Q: What does r²SCAN+rVV10 give for MoPtTe4 (P-6m2)?
A: The volumetric mass density is 8.519 g cm⁻³, the average nearest-neighbour interatomic distance is 2.722 Å, the unit-cell edge length a is 3.666 Å, the lattice parameter c is 13.43 Å and the average nearest-neighbor distance at the 6-coordinate Pt site is 2.695 Å.

Q: What does DFT (PBEsol) give for LiPtNiGa (F-43m)?
A: The volumetric mass density is 11.02 g cm⁻³, the average nearest-neighbour interatomic distance is 2.529 Å, the unit-cell edge length a is 5.840 Å and the average nearest-neighbor distance at the 8-coordinate Pt site is 2.529 Å.

Q: What does r²SCAN+rVV10 give for PbSnS2 (Amm2)?
A: The volumetric mass density is 6.524 g cm⁻³, the average nearest-neighbour interatomic distance is 2.636 Å, the unit-cell edge length a is 4.151 Å, the length of lattice vector b is 4.105 Å, the lattice parameter c is 11.65 Å and the average first-shell bond length around the S site is 2.828 Å.
In the lab, PbSnS2 (teallite, Pnma) shows a density of 6.36 g/cm³ (measured specific gravity).

Task: estimate the DFT (r2SCAN) result for Hg5ZnSe5Te (P3).
Answer: volumetric mass density 7.509 g cm⁻³, average nearest-neighbour interatomic distance 2.608 Å, unit-cell edge length a 7.539 Å, lattice parameter c 7.147 Å and average nearest-neighbor distance at the 4-coordinate Hg site 2.714 Å

Q: What does DFT (PBEsol) give for Co12Ag3Pd (P-6m2)?
A: The volumetric mass density is 9.886 g cm⁻³, the average nearest-neighbour interatomic distance is 2.441 Å, the unit-cell edge length a is 5.159 Å, the lattice parameter c is 8.286 Å and the average nearest-neighbor distance at the 12-coordinate Ag site is 2.645 Å.

Q: What does hybrid DFT (HSE06) give for cubic double perovskite lead scandium tantalate?
A: The volumetric mass density is 9.100 g cm⁻³, the average nearest-neighbour interatomic distance is 2.169 Å, the unit-cell edge length a is 8.130 Å and the average nearest-neighbor distance at the 6-coordinate Ta site is 1.979 Å.
Measurements on Pb2ScTaO6 (Fm-3m) find a = 8.136 Å (powder X-ray diffraction).

Task: estimate the DFT (r2SCAN) result for LaYCo2CSi2 (Cm).
Answer: volumetric mass density 5.996 g cm⁻³, average nearest-neighbour interatomic distance 2.174 Å, unit-cell edge length a 10.78 Å, length of lattice vector b 3.948 Å, lattice parameter c 6.973 Å and angle β between the conventional lattice vectors a and c 129.4 °

Q: What does DFT (PBEsol) give for Sb2Te3 (I41md)?
A: The volumetric mass density is 6.184 g cm⁻³, the average nearest-neighbour interatomic distance is 2.909 Å, the unit-cell edge length a is 7.234 Å, the lattice parameter c is 12.85 Å and the average nearest-neighbor distance at the 4-coordinate Sb site is 2.974 Å.
Experiment gives Sb2Te3 (tetradymite, R-3m) a density of 6.44 g/cm³.

Task: estimate the DFT (r2SCAN) result for Cu4Pb2SeSTe4 (Cm).
Answer: volumetric mass density 6.511 g cm⁻³, average nearest-neighbour interatomic distance 2.467 Å, unit-cell edge length a 7.312 Å, length of lattice vector b 12.94 Å, lattice parameter c 7.311 Å and angle β between the conventional lattice vectors a and c 108.0 °

Q: What does DFT (PBEsol) give for Cs5AgAs2 (R-3m)?
A: The volumetric mass density is 4.936 g cm⁻³, the average nearest-neighbour interatomic distance is 3.245 Å, the unit-cell edge length a is 6.158 Å, the lattice parameter c is 28.35 Å and the average first-shell bond length around the Cs site is 3.911 Å.

Task: estimate the DFT (r2SCAN) result for TiTaMo4 (F-43m).
Answer: volumetric mass density 10.02 g cm⁻³, average nearest-neighbour interatomic distance 2.769 Å, unit-cell edge length a 7.406 Å and average nearest-neighbor distance at the 6-coordinate Mo site 2.618 Å

Q: What does DFT (r2SCAN) give for CuIr7 (Fm-3m) (-3% biaxial strain in the (001) plane)?
A: The volumetric mass density is 21.55 g cm⁻³, the average nearest-neighbour interatomic distance is 2.623 Å, the distance from copper to the closest atom in its first coordination shell is 2.623 Å, the d_max from Cu to its first coordination shell is 2.708 Å and the lattice strain perpendicular to the (001) planes is 3.211 %.

Task: estimate the hybrid DFT (HSE06) result for InAl3P3As (P3m1).
Answer: volumetric mass density 3.387 g cm⁻³, average nearest-neighbour interatomic distance 2.404 Å, unit-cell edge length a 3.970 Å, lattice parameter c 13.06 Å and average nearest-neighbor distance at the 4-coordinate In site 2.506 Å

Task: estimate the hybrid DFT (HSE06) result for LaNbO4 (lanthanum niobate) (I41/a).
Answer: volumetric mass density 5.817 g cm⁻³, average nearest-neighbour interatomic distance 1.963 Å, unit-cell edge length a 5.391 Å, lattice parameter c 11.62 Å and average nearest-neighbor distance at the 4-coordinate Nb site 1.855 Å
Measurements on LaNbO4 (monoclinic, C2/c) find a density of 5.906 g/cm³ (powder, X-ray density, XRD unit cell).

Task: estimate the DFT (PBEsol) result for CrMoSi3C5 (R3m).
Answer: volumetric mass density 4.429 g cm⁻³, average nearest-neighbour interatomic distance 1.904 Å, unit-cell edge length a 3.096 Å, lattice parameter c 39.60 Å and average nearest-neighbor distance at the 4-coordinate Cr site 1.932 Å

Q: What does r²SCAN+rVV10 give for Mo2SSe3 (P1)?
A: The volumetric mass density is 6.117 g cm⁻³, the average nearest-neighbour interatomic distance is 2.481 Å, the unit-cell edge length a is 6.523 Å, the length of lattice vector b is 6.729 Å and the lattice parameter c is 7.285 Å.